GGA-PBE gives AlBN2 in P3m1, No. 156 (at p = 10 GPa) a static dielectric constant ε0 of 9.3.
GGA-PBE predicts that α-CsCl in Pm-3m (+1.5% biaxial strain in the (001) plane) has a static dielectric constant ε0 of 11.6. Measurements on unstrained CsCl (CsCl structure, Pm-3m) find a static permittivity of 7.03 (350 K).
GGA-PBEsol predicts that Sn2ZnMgO6 in R3, No. 146 (at p = 4 GPa) has a static dielectric constant ε0 of 11.9.
GGA-PBEsol predicts that TiCs2Cl3Br3 in R3m, No. 160 has a static dielectric constant ε0 of 7.8.
GGA-PBE predicts that PbF2 in Fm-3m (remark: doubtful) has a static dielectric constant ε0 of 35.5. Experimentally, it has a static permittivity of 29.3 (cubic).
GGA-PBEsol predicts that Ca2AsCl in P3m1, No. 156 has a static dielectric constant ε0 of 9.9.
GGA-PBEsol predicts that alpha-LiFeO2-type lithium indium oxide ((001) biaxial strain, ε = -1.5%) has a static dielectric constant ε0 of 21.1.
GGA-PBEsol gives stannite GaZn2CuS4 (ε_[001] = +2%, uniaxial) (remark: doubtful) a static dielectric constant ε0 of 10.0.
r²SCAN gives PaYO4 in I41/amd, No. 141 a static dielectric constant ε0 of 22.2.
PBE+D3(BJ) gives Al2SeS in R3m a static dielectric constant ε0 of 8.3.
GGA-PBEsol predicts that ZnCdGe2O6 in R3, No. 146 (cell parameters taken from CdZnHf2O6) (remark: doubtful: the cells may differ in a second way, such as a distortion that only some of them made, so their differences needn't come from the stated change) has a static dielectric constant ε0 of 23.4.
GGA-PBEsol predicts that SnSi3O8 in C2/m has a static dielectric constant ε0 of 13.8.
GGA-PBE predicts that zinc blende sodium chloride has a static dielectric constant ε0 of 3.7. In the lab, NaCl (halite, Fm-3m) shows a static permittivity of 5.9 (100 Hz to 10 MHz).
GGA-PBEsol gives lanthanum yttrium oxide in P3m1, No. 156 (at p = 2.5 GPa) a static dielectric constant ε0 of 20.5. In the lab, LaYO3 (Pnma) shows a static permittivity of 29 (film, La2O3 and Y2O3 combined 1:1).
GGA-PBE predicts that 2H-silicon carbide (ε_[0001] = +0.5%, uniaxial) has a static dielectric constant ε0 of 10.6. As measured, unstrained SiC (6H, P63mc) has a static permittivity of 9.66 (300 K).
GGA-PBEsol gives yttrium orthoaluminate in R32, No. 155 (at p = 4 GPa) a static dielectric constant ε0 of 17.5. In the lab, YAlO3 (Pnma) at ambient pressure shows a static permittivity of 16 (300 K, at 10 GHz).
GGA-PBEsol predicts that alpha-alumina in R-3c, No. 167 (at p = 5 GPa) has a static dielectric constant ε0 of 9.7. In experiments on Al2O3 (corundum, R-3c) at ambient pressure, the static permittivity is 9.8 (possibly at 500 C).
GGA-PBE predicts that ZrO2 in Pca21 (+3% biaxial strain in the (100) plane) has a static dielectric constant ε0 of 36.3. In experiments on unstrained ZrO2 (phase not stated), the static permittivity is 25 (approximate value).
GGA-PBEsol gives Mg2Sb3AsO12 in Cmm2 (remark: doubtful) a static dielectric constant ε0 of 12.2.
PBE+D3(BJ) gives aluminum arsenide (ε_[001] = +1.5%, uniaxial) a static dielectric constant ε0 of 11.3. As measured, unstrained AlAs (F-43m) has a static permittivity of 10.06 (300 K, derived from the measured refractive index).
GGA-PBE gives LiNaClBr in R3m, No. 160 (ε = -2.25% along [0001], all other strain components zero) a static dielectric constant ε0 of 11.1.
GGA-PBE gives Li2TaSbO6 in R-3 a static dielectric constant ε0 of 32.3.
GGA-PBE gives In2GaAlO6 in R3 a static dielectric constant ε0 of 14.9.
GGA-PBE predicts that tetragonal lead titanate (ε = +1.6% along [001], all other strain components zero) has a static dielectric constant ε0 of 31.1. Measurements on unstrained PbTiO3 (tetragonal perovskite, P4mm) find a static permittivity of 200 (298 K).
GGA-PBEsol predicts that ScAl3O6 in R3 has a static dielectric constant ε0 of 12.9.
GGA-PBEsol predicts that ordered Mg0.5Zn0.5O in P-6m2, No. 187 ((10-10) biaxial strain, ε = -0.5%) has a static dielectric constant ε0 of 10.8.
GGA-PBE gives cubic barium zirconate ((001) biaxial strain, ε = -1.5%) a static dielectric constant ε0 of 70.3. Measurements on unstrained BaZrO3 (Pm-3m) find a static permittivity of 39.
GGA-PBEsol gives LiKTe in P4/nmm, No. 129 (+3% biaxial strain parallel to (001), zero out-of-plane strain) a static dielectric constant ε0 of 9.5.
GGA-PBEsol gives Ga2InScO6 in P3m1, No. 156 (at p = 4 GPa) a static dielectric constant ε0 of 19.4.
PBEsol+D3(BJ)-ATM predicts that α-quartz SiO2 in P3221 (+1% biaxial strain in the (0001) plane) has a static dielectric constant ε0 of 4.7. In experiments on unstrained SiO2 (quartz, P3121), the static permittivity is 4.3 (293 K).
GGA-PBEsol gives TiO2 in Pnma (-1.5% biaxial strain in the (001) plane) a static dielectric constant ε0 of 12.5. Experiment gives unstrained TiO2 (phase not stated) a static permittivity of 100 (same at 1 MHz).
GGA-PBE predicts that AgYCs2F6 in Fm-3m, No. 225 ((110) biaxial strain, ε = +3%) has a static dielectric constant ε0 of 17.1.